MACE-MPA-0 (machine-learned potential) predicts that ordered PbGe2.5Si2.5 in #156 (+1.6% biaxial strain in the (0001) plane) has an average volume per atom of 25.4 Å^3/atom. SevenNet-0 (machine-learned potential) gives rutile CrO2 (+0.5% uniaxial strain along [001]) an average volume per atom of 10.1 Å^3/atom. In the lab, unstrained CrO2 (P42/mnm) shows a volume of 9.50 Å³/atom (diffraction).